Computed values

SrAs3 (space group C2/m)
functional: r2SCAN + SOC
remark: The undoped crystal's own electrons and holes change the coefficient by 10 μV/K or more up to 10²⁰ per cm³ at 300 K, up to 10²⁰ at 600 K and up to 10²⁰ at 900 K, and the second set's often at heavier doping and lower temperature too. Those values, of which some even have their sign reversed, hang on the overlap, and on giving electrons and holes the same relaxation time. r2SCAN can close a real gap
intrinsic thermopower along the third most conductive direction at room temperature: 8 uV/K
intrinsic thermopower along the third most conductive direction at 600 K: -34 uV/K
intrinsic thermopower along the third most conductive direction at 900 K: -73 uV/K

ReCr2O6 (space group P42/mnm)
functional: r2SCAN+U
average volume per atom: 10.3 A^3/atom
measured: volume = 10.22 Å³/atom (diffraction)

black dioptase (copper metasilicate) (space group R-3)
functional: r²SCAN
F_vib(50 K): 88 meV atom⁻¹
F_vib(100 K): 87 meV atom⁻¹
F_vib(200 K): 80 meV atom⁻¹
F_vib(298 K): 66 meV atom⁻¹
F_vib(600 K): -7 meV atom⁻¹
F_vib(1000 K): -156 meV atom⁻¹

NiNb2Se2S4 (space group C2/m)
functional: r2SCAN+rVV10
remark: has imaginary modes; may be too low, without LO-TO splitting
highest lattice vibrational frequency: 401 cm-1

CrNbO4 (space group I41md)
functional: HSE06
ε∞: 5.39
optical refractive index: 2.32
optical anisotropy Δn: 0.101
normal-incidence reflectivity from ε∞: 0.158
αe: 9.28 Å³ per formula unit

PtHoSb (space group F-43m), holes
functional: HSE06
Seebeck coefficient at 600 K and a carrier concentration of 1e+18 cm⁻³: 531 uV/K
Seebeck coefficient at 600 K and a carrier concentration of 1e+19 cm⁻³: 335 uV/K
Seebeck coefficient at 600 K and a carrier concentration of 1e+20 cm⁻³: 154 uV/K
Seebeck coefficient at 600 K and a carrier concentration of 1e+21 cm⁻³: 46 uV/K

CuAu-type copper indium telluride
functional: r2SCAN + SOC
remark: The undoped crystal's own electrons and holes change the coefficient by 10 μV/K or more up to 10¹⁸ per cm³ at 300 K, up to 10¹⁹ at 600 K and up to 10²⁰ at 900 K, and the second set's often at heavier doping and lower temperature too. Those values, of which some even have their sign reversed, hang on the gap, and on giving electrons and holes the same relaxation time. r2SCAN usually makes a gap too narrow. HSE06 gives these bands a gap of 0.63 eV
undoped Seebeck coefficient at room temperature in the density-of-states scattering model: -315 uV/K
undoped Seebeck coefficient at 600 K in the density-of-states scattering model: -189 uV/K
undoped Seebeck coefficient at 900 K in the density-of-states scattering model: -154 uV/K

BaCu4TiO17P4 (space group P4212), calculated at 300 K
functional: r²SCAN
cubic anharmonic force as a percentage of the harmonic force at classical thermal displacements: 14
four-phonon percentage of the total scattering rate of heat-carrying phonons: 11
coherences' conductivity κC as a percentage of total lattice thermal conductivity: 21